{"formula": "Ta2TiAl9", "sg": "Fmmm", "xc": "PBEsol", "ΔH_f [eV per atom]": -0.36}
{"formula": "Si3GeSn2", "sg": "I-4m2", "xc": "r²SCAN", "remark": "without LO-TO splitting", "top zone-centre optical mode [cm-1]": 374}
{"formula": "Sr2TlTaO6", "sg": "Fm-3m", "xc": "PBEsol", "remark": "doubtful: two programs disagree under PBEsol", "Hill shear modulus [GPa]": 28.89, "isotropic Young's modulus in the Voigt–Reuss–Hill (VRH) scheme [GPa]": 81.40, "polycrystalline Poisson's ratio ν (Hill average)": 0.409, "aggregate compressional wave velocity V_P [km/s]": 4.944, "polycrystalline transverse sound velocity [km/s]": 1.944, "Debye characteristic temperature from elastic data [K]": 270.5}
{"formula": "Sr2Au2PSb", "sg": "Amm2", "xc": "r²SCAN", "V/N [Å^3/atom]": 25.9}
{"formula": "InBNAs", "sg": "R3m", "xc": "PBEsol", "minimum optical phonon frequency ω_min at the Γ point (imaginary modes negative) [cm-1]": 103.9}
{"formula": "BaLa2O4", "sg": "Fd-3m", "xc": "PET-OMat-S (machine-learned potential)", "aggregate compressional wave velocity V_P [km/s]": 4.652, "polycrystalline transverse sound velocity [km/s]": 2.123, "Debye characteristic temperature from elastic data [K]": 258.6}
{"formula": "trinickel silicide", "sg": "I4/mmm", "xc": "r2SCAN+rVV10", "V/N [Å^3/atom]": 10.4}
{"formula": "Rh5Pt", "sg": "P4/mmm", "xc": "HSE06", "calculated bandgap energy [eV]": 0.00}
{"formula": "Ta2Au", "sg": "I4/mcm", "case": "on the lattice of Zr2Au", "xc": "LDA", "density of states N(E) averaged over approximately E_F ± 0.2 eV [states/eV per atom]": 1.101}
{"formula": "In3BAsSb3", "sg": "R3m", "xc": "HSE06", "V/N [Å^3/atom]": 29.0}
{"formula": "GeSi5C6", "sg": "P31m", "case": "at the lattice parameters of SnSi5C6", "xc": "HISS", "calculated bandgap energy [eV]": 3.78}
{"formula": "CaPtLi2", "sg": "P4/mmm", "case": "at the lattice parameters of CaPtAu2", "xc": "BLYP", "calculated bandgap energy [eV]": 0.00}
{"formula": "SrCa4O5", "sg": "C2/m", "case": "+1.6% equibiaxial strain in (001), other strain components zero", "xc": "r²SCAN", "avg. NN distance r_NN [Å]": 2.394, "minimum distance from Ca to its nearest neighbors [Å]": 2.354, "longest Ca–neighbour distance in the first coordination sphere [Å]": 2.486}
{"formula": "RbScC2S5O", "sg": "P1", "xc": "PBEsol", "m_h* (harmonic average over directions) [m0]": 1.427, "Hill shear modulus [GPa]": 7.33, "isotropic Young's modulus in the Voigt–Reuss–Hill (VRH) scheme [GPa]": 19.79, "maximum zone-centre vibrational frequency of the computational cell [cm-1]": 1352, "polycrystalline Poisson's ratio ν (Hill average)": 0.350, "aggregate compressional wave velocity V_P [km/s]": 3.546}
{"formula": "FrCs3Cl4", "sg": "Cmmm", "xc": "PET-MAD-S 1.6 (machine-learned potential)", "remark": "without LO-TO splitting", "top zone-centre optical mode [cm-1]": 120}
{"formula": "Mo3S3Se2Te", "sg": "Cm", "case": "(001)-plane biaxial strain: +0.75%", "xc": "rVV10", "remark": "without LO-TO splitting", "top zone-centre optical mode [cm-1]": 395}
{"formula": "RbScMgBr6", "sg": "P312", "xc": "r²SCAN", "crystal density [g/cm³]": 3.318, "avg. NN distance r_NN [Å]": 2.748, "lattice parameter a [Å]": 6.898, "lattice parameter c [Å]": 7.703, "Mg-site bond length averaged over the 6 nearest neighbours [Å]": 2.678}
{"formula": "K3NaSe4O10", "sg": "Pm", "xc": "PBEsol", "ΔH_f [eV per atom]": -1.20}
{"formula": "HgPbSe2", "sg": "Cm", "case": "under 4 GPa pressure", "xc": "HSE06", "calculated minimum direct band gap [eV]": 1.466}
{"formula": "NbMo5PtAl", "sg": "Pmm2", "xc": "r²SCAN", "V/N [Å^3/atom]": 15.6}
{"formula": "LaSeF", "sg": "P-6m2", "xc": "PBEsol", "electron band mass [m0]": 0.32}
{"formula": "NaLi2Zr3Rh3Sn3", "sg": "Imm2", "xc": "HSE06", "calculated minimum direct band gap [eV]": 1.756}
{"formula": "Eu2Co4AsP3", "sg": "Amm2", "xc": "r²SCAN", "remark": "doubtful: it relaxed to a cell whose proportions differ from the given one's by over 8%", "aggregate compressional wave velocity V_P [km/s]": 3.928, "polycrystalline transverse sound velocity [km/s]": 2.220, "Debye characteristic temperature from elastic data [K]": 293.2}
{"formula": "Sn2ZrSe6", "sg": "R-3", "xc": "r2SCAN+D3(BJ)", "V/N [Å^3/atom]": 26.5}
{"formula": "FrYSe2", "sg": "R-3m", "case": "+0.8% uniaxial deformation along [11-20]", "xc": "HSE06", "calculated bandgap energy [eV]": 2.67}
{"formula": "zircon-type YAsO4", "sg": "I41/amd", "lab value": "volume 12.40 Å³/atom (diffraction)", "xc": "LDA", "V/N [Å^3/atom]": 12.8}
{"formula": "titanium orthosilicate", "sg": "F-43m", "case": "(001)-plane biaxial strain: +1.5%", "xc": "r²SCAN", "V/N [Å^3/atom]": 20.7}
{"formula": "W2MoGeC4", "sg": "P3m1", "xc": "PBEsol", "remark": "without LO-TO splitting", "top zone-centre optical mode [cm-1]": 734}
{"formula": "HgMgSe2", "sg": "Pmc21", "case": "(001)-plane biaxial strain: +1.2%", "xc": "HSE06", "calculated bandgap energy [eV]": 1.56}
{"formula": "MgHgO2", "sg": "R-3m", "case": "+1.2% uniaxial deformation along [0001]", "xc": "rev-vdW-DF2", "calculated bandgap energy [eV]": 1.61}
{"formula": "F", "sg": "C2/m", "case": "at 4.5 GPa", "xc": "r2SCAN+D3(BJ)", "remark": "without LO-TO splitting", "top zone-centre optical mode [cm-1]": 1033}
{"formula": "C5N4", "sg": "R3c", "case": "under 1.5 GPa pressure", "xc": "HSE06+D3", "remark": "without LO-TO splitting", "top zone-centre optical mode [cm-1]": 2458}